Computed values

Q: What does HSE give for ScAg3As2O8 (C2/m)?
A: The softest optical mode frequency at q = 0 (negative if unstable) is 15.35 cm-1.

Task: estimate the PET-OMAD-S (machine-learned potential) result for CsKSb2SSe3 (P1).
Answer: polycrystalline transverse sound velocity 1.315 km/s and elastic Debye temperature θ_D 132.3 K

Q: What does PET-OMat-S (machine-learned potential) give for Sc2PtPd (P4/mmm)?
A: The Hill shear modulus is 39.71 GPa, the Young's modulus (Voigt–Reuss–Hill average) is 107.5 GPa, the C11 is 161.4 GPa, the C12 is 103.9 GPa, the C13 is 102.8 GPa and the C33 is 156.7 GPa.

Task: estimate the vdW-DF result for Sr2BiSbO6 (R-3).
Answer: calculated E_g 1.8 eV

Task: estimate the CHGNet 0.3.0+D3(BJ) (machine-learned potential) result for Ga3NP2 (I-4m2) ([001] axis strained uniaxially by -1%).
Answer: volume 17 Å^3/atom

Task: estimate the GGA-PBEsol result for MgTiIrGa (F-43m).
Answer: C44 116.5 GPa and polycrystalline Poisson's ratio ν (Hill average) 0.332

Q: What does BEEF-vdW give for Ag2CdSiSSe3 (Cm)?
A: The formation energy is -0.4 eV per atom.

Q: What does GGA-PBEsol give for ordered Ga0.5Al0.5P (P-4m2) ((001) in-plane biaxial strain of +0.5%)?
A: The softest optical mode frequency at q = 0 (negative if unstable) is 117.7 cm-1, the average κ_L at 300 K is 45.56 W/m·K, the κ_L perpendicular to c at 300 K is 48.45 W/m·K, the phonon thermal conductivity along the c-axis at 300 K is 39.80 W/m·K and the isotopically pure lattice thermal conductivity κ_pure at 300 K, averaged over x, y and z is 46.63 W/m·K.

Q: What does HSE give for Ta3Cr (P4/mmm) ((100) in-plane biaxial strain of +1%)?
A: The calculated E_g is 0.0 eV.

Task: estimate the mBEEF result for Sr3OTe2 (P-3m1).
Answer: formation energy -2.0 eV per atom

Task: estimate the r2SCAN+rVV10 result for Rb2PdAuF6 (Fm-3m) (remark: doubtful: a missing or small moment may come from starting with too little spin, or none).
Answer: density of electronic states g(E) within roughly 0.2 eV on either side of the Fermi level 0.308 states/eV per atom

Experimentally, unstrained BaO (Fm-3m) has a highest zone-centre phonon of 146 cm⁻¹ (infrared TO mode).
Q: What does GGA-PBEsol give for B8 BaO ((11-20) in-plane biaxial strain of -2%) (remark: without LO-TO splitting)?
A: The maximum zone-center phonon frequency (no LO-TO splitting) is 439 cm-1.

Q: What does EAM (force field) give for TaPt5 (C2/m) ((001) in-plane biaxial strain of -3%)?
A: The softest optical mode frequency at q = 0 (negative if unstable) is 72.72 cm-1.

Task: estimate the r²SCAN result for Ga2AlIn2As5 (R3m).
Answer: electron effective mass 0.04 m_0

Task: estimate the HSE result for ScPt2Al (P63/mmc) (at the lattice parameters of ScPt2Sn).
Answer: calculated E_g 0.0 eV

Task: estimate the GGA-PBEsol result for LiCdInSe3 (Cm).
Answer: formation energy -0.7 eV per atom

Task: estimate the r2SCAN-L result for LaCuNiP2 (I-4m2).
Answer: density of electronic states g(E) within roughly 0.2 eV on either side of the Fermi level 0.496 states/eV per atom

Q: What does HSE06+D3 give for CaClI (C2/m) (at a pressure of 1 GPa)?
A: The distance from iodine to the furthest atom in its first coordination sphere is 3.123 angstrom and the volume strain ε_V is -7.151 %.

Task: estimate the PET-OMat-S (machine-learned potential) result for ScAgS2 (P-421m).
Answer: bulk elastic modulus 70 GPa

As measured, unstrained BN (hexagonal, P63/mmc) has a band gap of 6.4 eV (approximate).
Q: What does HSE give for hexagonal BN (sheared by +4.5% between the [11-20] and [1-100] axes)?
A: The calculated E_g is 5.3 eV.

Task: estimate the r²SCAN result for Sc6Bi3TeSe2 (C2/m).
Answer: density of electronic states g(E) within roughly 0.4 eV on either side of the Fermi level 0.525 states/eV per atom

Q: What does r²SCAN give for Na2NiZnO4 (P2/m) ([100] axis strained uniaxially by +1.2%) (remark: without LO-TO splitting)?
A: The maximum zone-center phonon frequency (no LO-TO splitting) is 563 cm-1.

Task: estimate the PET-OMat-S (machine-learned potential) result for YAuSe2 (R-3m).
Answer: formation energy -1.2 eV per atom

Q: What does HSE give for Y3AsTe2 (P-3m1) (remark: without LO-TO splitting)?
A: The maximum zone-center phonon frequency (no LO-TO splitting) is 211 cm-1.